Computed values

Calculations on stannite Cu2CdSiTe4 (space group I-42m) (start: HSE06) with GW (G₀W₀@HSE06) yield a theoretical band gap of 1.35 eV.
Calculations on KC3O4N3 (space group C2/c) with HSE06 yield a theoretical band gap of 4.32 eV.
Calculations on eulytite (bismuth orthosilicate) (start: r²SCAN) with GW (G₀W₀@r2SCAN) yield a theoretical band gap of 6.15 eV. When it is measured, the optical gap is 4.35 eV (single crystal, transmission cut-off wavelength).
Calculations on Y3Ni6Pb5 (space group Immm) with HSE06 yield a theoretical band gap of 0.00 eV.
Calculations on Ba2ZrTiO6 (space group Fm-3m) with r2SCAN yield a theoretical band gap of 2.81 eV. In the lab, Ba2ZrTiO6 (alloy, Pm-3m) shows a band gap of 3.3 eV (diffuse reflectance).
With HSE06+D3, we obtain for K4ZnAs2 (space group R-3m) a theoretical band gap of 1.52 eV.
With HSE06, we obtain for Be2SnSiP4 (space group I-4) a theoretical band gap of 1.62 eV.
Calculations on Y2SiTe (space group R-3m) with HSE06 yield a theoretical band gap of 0.00 eV.
Calculations on BaWN3 (space group P21/c) with HSE06 yield a theoretical band gap of 2.35 eV.
With G0W0 with spin-orbit coupling, we obtain for AgZn2GaSe4 (space group I-42m) a theoretical band gap of 1.91 eV.
With r2SCAN, we obtain for Fe2Ni3 (space group I4/mmm) a theoretical band gap of 0.00 eV.
With evGW0, we obtain for MgSnP2 (space group I-42d) a theoretical band gap of 2.39 eV.
Calculations on alpha-zinc orthophosphate (space group C2/c) with HSE06 yield a theoretical band gap of 5.52 eV.
Calculations on ThNI (thorium nitride iodide) (space group R-3m) with HSE06 yield a theoretical band gap of 2.77 eV.
With r2SCAN, we obtain for AuAl16Ti7O40 (space group Fmm2) a theoretical band gap of 0.86 eV.
Calculations on Ag3CuTa8F48 (space group P-1) with HSE06 yield a theoretical band gap of 3.13 eV.
With r2SCANh, we obtain for B16As8P7N (space group I-4) a theoretical band gap of 1.76 eV.
With G0W0 with spin-orbit coupling, we obtain for Sb3AsS6 (space group Pmc21) a theoretical band gap of 1.48 eV.
Calculations on Al32Sb16P15N (space group I-4) with DD-RSH-CAM with spin-orbit coupling yield a theoretical band gap of 1.61 eV.
Calculations on CdI2-type hafnium disulfide with DD-RSH-CAM with spin-orbit coupling yield a theoretical band gap of 2.07 eV. As measured, it has a band gap of 1.96 eV (n-type).
Calculations on Ag2CdSnSeS3 (space group Pc) with r2SCAN yield a theoretical band gap of 0.80 eV.
Calculations on CaMoO3 (space group Pnma) with HSE06 yield a theoretical band gap of 1.20 eV.
With r2SCAN+rVV10, we obtain for Ag16Hg7Sn8VSe32 (space group P1) a theoretical band gap of 0.00 eV.
Calculations on Bi2P4O13 (space group C2/c) with HSE06 yield a theoretical band gap of 6.33 eV.